Simulation summary

beryllium aluminium oxide in Imma, No. 74 | r2SCAN meta-GGA | modulus of rigidity: 156 GPa | Young's modulus E: 379 GPa [observed: BeAl2O4 (Pnma): shear modulus = 160 GPa (single crystal, aggregate average of measured single-crystal elastic constants); BeAl2O4 (chrysoberyl, Pnma): Young's modulus = 470 GPa (single crystal, approximate value)]
Nd2Te3O12 in C2/c, No. 15 | r2SCAN meta-GGA | modulus of rigidity: 60 GPa | Young's modulus E: 146 GPa
Al12Si in Im-3 | r2SCAN meta-GGA | modulus of rigidity: 31 GPa | Young's modulus E: 82 GPa
MgZnSe4 in P2_1/c, No. 14 | r2SCAN meta-GGA | modulus of rigidity: 33 GPa | Young's modulus E: 84 GPa
BaLaHOF2 in P4/nmm, No. 129 | r2SCAN+rVV10 | modulus of rigidity: 36 GPa | Young's modulus E: 92 GPa
Na2CdSnSe4 in I-4, No. 82 | r2SCAN+rVV10 | modulus of rigidity: 5 GPa | Young's modulus E: 14 GPa
CuScS2 in C2/m, No. 12 | r2SCAN meta-GGA | modulus of rigidity: 41 GPa | Young's modulus E: 105 GPa
K3Y3AgMgGaSe3S6 in P1 | r2SCAN meta-GGA | modulus of rigidity: 23 GPa | Young's modulus E: 60 GPa
K2Dy4Cu4S9 in C2/m, No. 12 | r2SCAN meta-GGA | modulus of rigidity: 36 GPa | Young's modulus E: 91 GPa
TiTaPd6 in P6_3/mmc, No. 194 | r2SCAN meta-GGA | modulus of rigidity: 92 GPa | Young's modulus E: 241 GPa
Ta3Al3C in Fd-3m, No. 227 | r2SCAN meta-GGA | modulus of rigidity: 124 GPa | Young's modulus E: 309 GPa
LuCoC in P4_2/mmc, No. 131 | r2SCAN meta-GGA | modulus of rigidity: 73 GPa | Young's modulus E: 187 GPa
GdAg8CuHg14Ga8S32 in P-4 | r2SCAN meta-GGA | modulus of rigidity: 16 GPa | Young's modulus E: 45 GPa
NaMgAl6Te10 in P1, No. 1 | r2SCAN+rVV10 | modulus of rigidity: 15 GPa | Young's modulus E: 36 GPa
NaIn6Sb6 in R-3m, No. 166 | r2SCAN+rVV10 | modulus of rigidity: 19 GPa | Young's modulus E: 49 GPa
LiCdInI3Br in Pnma, No. 62 | r2SCAN meta-GGA | modulus of rigidity: 6 GPa | Young's modulus E: 15 GPa
RbNa2PO4 in I-42m | r2SCAN meta-GGA | modulus of rigidity: 26 GPa | Young's modulus E: 68 GPa
LiPdCuSn in F-43m | r2SCAN+rVV10 | modulus of rigidity: 28 GPa | Young's modulus E: 77 GPa
CaMgSe2 in R-3m | r2SCAN+rVV10 | modulus of rigidity: 39 GPa | Young's modulus E: 96 GPa
CaMgSbCl in R-3m | r2SCAN+rVV10 | modulus of rigidity: 24 GPa | Young's modulus E: 62 GPa
LiInSiTeSe3 in P1, No. 1 | r2SCAN+rVV10 | modulus of rigidity: 12 GPa | Young's modulus E: 32 GPa
VNi in P4/mmm, No. 123 | r2SCAN meta-GGA | modulus of rigidity: 92 GPa | Young's modulus E: 243 GPa
HfZr4N5 in I4/m, No. 87 | r2SCAN meta-GGA | modulus of rigidity: 157 GPa | Young's modulus E: 393 GPa
CuZnAlTe3 in Cm, No. 8 | r2SCAN+rVV10 | modulus of rigidity: 26 GPa | Young's modulus E: 68 GPa